Computed values

When unstrained Mn3AlC (perovskite type, Pm-3m) is measured, the ordered moment is 1.25 μB (for Mn). Within DFT-PBEsol, the manganese aluminum carbide Mn3AlC in Pm-3m (uniaxial [110] strain of -1.6%) is found to have a density of states within about 0.2 eV of the Fermi level of 0.769 states/eV per atom, a spin polarisation near the Fermi level of -40.91 % and a largest spin moment on one atom of 1.328 μB.
Within DFT-PBEsol, the aluminum lanthanum iron oxide AlLaFe2O6 in R3 is found to have a largest spin moment on one atom of 3.573 μB.
Within revPBE, zircon-type CaCrO4 (+0.75% isotropic strain within the (001) plane) is found to have an energy relative to the unstrained cell of 0.464 meV/atom and a mean in-plane stress, positive in tension of 0.663 GPa.
Within MACE-MPA-0 (machine-learned potential), Sr2HfZrO6 in C2/m is found to have a bulk modulus of 154 GPa.
Within Tersoff (force field), zinc-blende Si0.5Ge0.5 is found to have a shear modulus (Hill average) of 56.96 GPa, a Young's modulus (Hill average) of 140.1 GPa and an energy relative to the Imm2 structure of 1.12 meV/atom.
the tantalum oxide Ta6O in C2/m (-2% isotropic strain within the (001) plane) was studied in MACE-MPA-0 (machine-learned potential), where its energy relative to the unstrained cell equals 15.30 meV/atom and its mean in-plane stress, positive in tension equals -7.665 GPa.
FeCrSiGe in P21 (+1% isotropic strain within the (100) plane) was studied in DFT-PBEsol, where its magnetic moment equals 0.35 μB per atom.
Within DFT-PBEsol, the titanium tantalum ruthenium silicide TiTaRu2Si4 in P2/m (in the unit cell of TiTaNi2Si4) is found to have a density of states within about 0.2 eV of the Fermi level of 0.639 states/eV per atom.
BiSbSeTe2 in R3m (+3.6% isotropic strain within the (0001) plane) was studied in PET-OMat-S+D3(BJ) (machine-learned potential), where its volume equals 31.4 Å³ per atom.
A nanosheet of Sb2Ge2S5 was studied in HSEsol, where its ionization energy equals 5.89 eV.
In experiments on unstrained CoAs2 (P21/c), the band gap is 0.35 eV (thermal gap, approximate). Within r²SCANh, clinosafflorite (CoAs2) ([010], [001] shear strain component = +4.5%) (remark: doubtful: the step to a band edge, which was taken from another method's bands, may not hold here) is found to have a calculated smallest direct gap of 0.770 eV.
Experiment gives ZnO (P63mc) a band gap of 3.3 eV (hexagonal). the zinc oxide ZnO was studied in DFT-PBE, where its calculated band gap equals 0.72 eV.
the beryllium selenide BeSe in Fm-3m was studied in DFT-r2SCAN, where its volume equals 14.9 Å³ per atom.
Experimentally, NiBr2 (R-3m) has an ordered moment of 2 μB (for Ni). the nickel bromide NiBr2 in R-3m was studied in DFT-r2SCAN, where its largest spin moment on one atom equals 1.489 μB.
Within DFT-PBE, ZrSiO4 in P2/c is found to have an electron effective mass of 1.68 electron masses.
the potassium scandium hafnium oxide KScHf2O6 in Pmm2 was studied in DFT-PBEsol, where its calculated band gap equals 3.62 eV.
Within DFT-PBEsol, FePtNi6 in Pmm2 (+1% biaxial strain in the (010) plane) is found to have a volume of 11.3 Å³ per atom.
Within DFT-PBE, AgTlB4C4 in P2/m is found to have a volume of 12.6 Å³ per atom.
β-Si3N4 ([0001], [11-20] shear strain component = +6.75%) was studied in GFN1-xTB (tight binding), where its energy relative to the unstrained cell equals 11.50 meV/atom and its shear stress equals 4.810 GPa.
Within CHGNet 0.3.0 (machine-learned potential), the titanium niobium nitride Ti3NbN4 in I4/mmm (+1% isotropic strain within the (110) plane) is found to have an energy relative to the unstrained cell of 1.430 meV/atom and a mean in-plane stress, positive in tension of 2.324 GPa.
the tantalum chromium silicide TaCr3Si4 in R3 (+3% strain along [0001], no Poisson relaxation) was studied in PET-OMat-S (machine-learned potential), where its energy relative to the unstrained cell equals 11.42 meV/atom and its uniaxial stress, positive in tension equals 8.917 GPa.
Within DFT-PBEsol, a sheet of BiSbSe3 (-1.2% biaxial strain in its plane) is found to have an electron effective mass of 0.11 electron masses.
the potassium chromium platinum fluoride K4CrPtF12 in R-3m was studied in DFT-PBE, where its largest spin moment on one atom equals 1.620 μB.
the tin bismuth tantalum oxide Sn2BiTaO6 in Amm2 was studied in DFT-PBEsol (remark: doubtful), where its hole mass (harmonic mean over directions) equals 0.650 m_e.